* 2H-SnS2 in P-3m1, sheet, 2 layers: r2SCAN+D3(BJ) cleaving energy 0.29 J/m²
* In$_{2}$GaSb$_{3}$ in Imm2, #44, (010)-oriented surface, thickness t = 13.5 Å: r2SCAN+rVV10 EA 4.15 eV
* ordered CoAl$_{0.75}$Ga$_{0.25}$ in Im$\bar{3}$m, #229: DFT (PBE) enthalpy of formation -0.51 eV/atom
* InGa$_{3}$AlBP$_{6}$ in P1, #1: DFT (PBEsol) volume per atom 19.2 Å³ per atom
* GaAl$_{3}$As$_{3}$Bi in R3m, #160, (11$\bar{2}$0)-oriented surface, thickness t = 8.3 Å: r2SCAN meta-GGA EA 3.98 eV
* SrSbSe$_{2}$F in P4/nmm, #129, 2D form, 1L: PET-MAD-S 1.6+D3(BJ) (machine-learned potential) enthalpy of formation -1.88 eV/atom
* MgSn2GeO4 in Pm, sheet, 2 layers: r2SCAN+rVV10 cleaving energy 0.49 J/m²
* tetragonal zirconium oxysulfide in P4/nmm, #129, (100)-oriented surface, thickness t = 3.6 Å: DFT-LDA (remark: doubtful: it includes the strain energy of another functional's geometry) surface energy 0.84 J/m²
* Ge3SSeTe(11-20) slab in #156, film thickness 5.9 Å: AM05 (remark: doubtful: it includes the strain energy of another functional's geometry) surface energy 0.37 J/m²
* PdNiGeSi in Pm, #6: revPBE density of states within about 0.4 eV of the Fermi energy 0.290 states/eV per atom
* CoRu in Cmcm: DFT (PBEsol) enthalpy of formation 0.13 eV/atom
* silicon dioxide in P2$_{1}$, #4: DFT (PBE) volume per atom 15.7 Å³ per atom [lab value: SiO2 (P3121): volume = 12.56 Å³/atom (diffraction)]
* Au4Al5Zn3 in P-42m, neutral O interstitial, 24-atom cell: DFT (PBE) density of states within about 0.4 eV of the Fermi energy 0.324 states/eV per atom
* SrInAl$_{2}$Sb in P3m1, #156, Sn incorporated on the In sublattice, with 16.7% tin: DFT (PBE) density of states within about 0.4 eV of the Fermi energy 0.310 states/eV per atom
* cubic aluminum nitride in F$\bar{4}$3m, #216: HSE06 hybrid DFT calculated bandgap 4.56 eV [lab value: band gap = 5.34 eV (zincblende)]
* CoPd in P$\bar{6}$m2, #187, (11$\bar{2}$0)-oriented surface, thickness t = 4.0 Å: MEAM (force field) surface energy 2.00 J/m²